{"formula": "CoBaO₂", "sg": "Cmme", "case": "biaxially strained by +1.5% in the (010) plane, cell otherwise fixed", "xc": "DFT (PBEsol)", "near-Fermi-level density of states (DOS, window half-width ≈ 0.4 eV) [states/eV per atom]": 0.825, "highest spin moment of any atom [Bohr magnetons]": 2.049, "half-trace of the in-plane stress tensor (compression negative) [GPa]": 3.473}
{"formula": "Ti3MoB4", "sg": "R-3m", "xc": "DFT (r2SCAN)", "D_calc [g/cm³]": 5.163, "mean NN distance [Å]": 2.242, "lattice constant a [Å]": 3.172, "length of lattice vector c [Å]": 31.31, "mean Mo-site bond distance (CN = 6) [Å]": 2.225}
{"formula": "FeNi", "sg": "R-3m", "xc": "MS-B86bl", "remark": "doubtful: it includes the strain energy of another functional's geometry", "formation energy from the elements [eV/atom]": 0.00}
{"formula": "Ni₅Nb", "sg": "F-43m", "xc": "DFT (r2SCAN)", "theoretical bandgap energy [eV]": 0.00}
{"formula": "W2VO6", "sg": "P42/mnm", "xc": "DFT (r2SCAN)", "formation energy from the elements [eV/atom]": -2.31}
{"formula": "CdCuMn₂", "sg": "F-43m", "case": "at the lattice parameters of Mn₂CuIn", "xc": "DFT (PBEsol)", "near-Fermi-level density of states (DOS, window half-width ≈ 0.2 eV) [states/eV per atom]": 0.848, "average v_F [10⁵ m/s]": 2.955, "spin polarisation near the Fermi level [%]": 2.21, "highest spin moment of any atom [Bohr magnetons]": 3.387}
{"formula": "Zr₄AgC₂Bi", "sg": "P-6m2", "xc": "vdW-DF-cx", "near-Fermi-level density of states (DOS, window half-width ≈ 0.2 eV) [states/eV per atom]": 0.619}
{"formula": "scheelite-type MoCaO₄", "xc": "PET-MAD-S 1.6 (machine-learned potential)", "mean atomic volume [A^3/atom]": 13.0, "experiment": "volume 12.99 Å³/atom (298 K, diffraction)"}
{"formula": "C₁₀H₁₂N₂O₈S₂", "sg": "P-1", "xc": "r²SCAN0", "theoretical smallest valence-to-conduction band gap at the same k-point [eV]": 6.159}
{"formula": "alpha-Al₂SrO₄", "case": "under biaxial strain of -1.5% in the (010) plane", "xc": "DFT (LDA)", "theoretical smallest valence-to-conduction band gap at the same k-point [eV]": 4.301, "experiment": "unstrained Al2SrO4 (P21): optical gap 6.5 eV (onset of fundamental absorption in VUV spectra)"}
{"formula": "TiGeSe", "sg": "P4/nmm", "case": "+1% strain applied along the [100] axis", "xc": "CHGNet 0.3.0 (machine-learned potential)", "mean atomic volume [A^3/atom]": 17.3}
{"formula": "Pt2Si3", "sg": "P63/mmc", "xc": "PET-OMat-S (machine-learned potential)", "mean atomic volume [A^3/atom]": 16.3}
{"formula": "AuSbO₂", "sg": "R-3m", "xc": "MS1", "mean atomic volume [A^3/atom]": 17.4}
{"formula": "SrLaO₂Br", "sg": "I4mm", "xc": "revTPSS", "theoretical bandgap energy [eV]": 3.15}
{"formula": "Fe₂YLaCSi₂", "sg": "Cm", "case": "+2.4% strain along [010], no Poisson relaxation", "xc": "WC", "near-Fermi-level density of states (DOS, window half-width ≈ 0.2 eV) [states/eV per atom]": 0.471}
{"formula": "Pd₂LaBaP₂", "sg": "P-3m1", "case": "under biaxial strain of -2.4% in the (0001) plane", "xc": "SevenNet-l3i5 (machine-learned potential)", "mean atomic volume [A^3/atom]": 22.6}
{"formula": "CeRhIn", "sg": "P-62m", "case": "+1.5% biaxial strain in the (0001) plane", "xc": "DFT (PBEsol)", "near-Fermi-level density of states (DOS, window half-width ≈ 0.2 eV) [states/eV per atom]": 1.541, "strain energy [meV/atom]": 2.275, "half-trace of the in-plane stress tensor (compression negative) [GPa]": 1.448}
{"formula": "In₂AuCuPd₆", "sg": "P-1", "case": "under biaxial strain of -0.8% in the (001) plane", "xc": "PET-OMat-S (machine-learned potential)", "strain energy [meV/atom]": 1.568, "half-trace of the in-plane stress tensor (compression negative) [GPa]": -1.970}
{"formula": "RuW₂Ta₂", "sg": "I4/mmm", "xc": "DFT (PBEsol)", "lowest zone-center optical phonon frequency (negative if imaginary) [cm^-1]": 103.1}
{"formula": "Ag₄Pd₇", "sg": "C2/m", "xc": "EAM (force field)", "mean atomic volume [A^3/atom]": 15.5}
{"formula": "SnAgPd", "sg": "P4mm", "case": "at 4 gigapascals", "xc": "PET-MAD-S 1.6 (machine-learned potential)", "mean atomic volume [A^3/atom]": 17.6}
{"formula": "BiAs3Se6", "sg": "P21/m", "case": "+1.5% biaxial strain in the (001) plane, other dimensions held", "xc": "DFT (r2SCAN)", "theoretical smallest valence-to-conduction band gap at the same k-point [eV]": 0.867}
{"formula": "SnTi₃", "sg": "Pmmn", "xc": "DFT (r2SCAN)", "near-Fermi-level density of states (DOS, window half-width ≈ 0.2 eV) [states/eV per atom]": 1.051}
{"formula": "AlIn₆Sb₇", "sg": "R3m", "case": "+1.5% strain applied along the [1-100] axis", "xc": "DFT (PBEsol)", "strain energy [meV/atom]": 1.364, "σ (uniaxial, tension positive) [GPa]": 0.878}
{"formula": "Co₆Nb₇ mu phase", "case": "-1% strain applied along the [1-100] axis", "xc": "PET-OMAD-S (machine-learned potential)", "mean atomic volume [A^3/atom]": 13.8}
{"formula": "Pb3CdSeTe3", "sg": "Cm", "xc": "hybrid DFT (HSE06)", "theoretical smallest valence-to-conduction band gap at the same k-point [eV]": 1.252}
{"formula": "davemaoite (CaSiO₃)", "sg": "Pm-3m", "case": "under biaxial strain of -2.25% in the (001) plane", "xc": "DFT (LDA)", "remark": "doubtful", "hole effective mass m_h* harmonically averaged over directions [m_e]": 0.852}
{"formula": "Ti₃SiO", "sg": "Cmcm", "xc": "hybrid DFT (HSE06)", "mean atomic volume [A^3/atom]": 12.8}
{"formula": "ordered Sn₀.₅Ge₁.₅O₃", "sg": "R3", "xc": "DFT (LDA)", "hole effective mass m_h* harmonically averaged over directions [m_e]": 0.890}
{"formula": "NbS2", "sg": "R-3m", "xc": "GFN1-xTB (tight binding)", "mean atomic volume [A^3/atom]": 16.1}
{"formula": "IrCr₅", "sg": "P4/mmm", "case": "under biaxial strain of +3% in the (001) plane", "xc": "DFT (PBEsol)", "remark": "doubtful", "strain energy [meV/atom]": 22.61, "half-trace of the in-plane stress tensor (compression negative) [GPa]": 9.662}
{"formula": "BGa₂Sb₃As₆", "sg": "P3m1", "xc": "r²SCAN+D3(BJ)", "D_calc [g/cm³]": 5.149, "mean NN distance [Å]": 2.455, "lattice constant a [Å]": 3.790, "length of lattice vector c [Å]": 25.01, "mean B-site bond distance (CN = 4) [Å]": 2.236}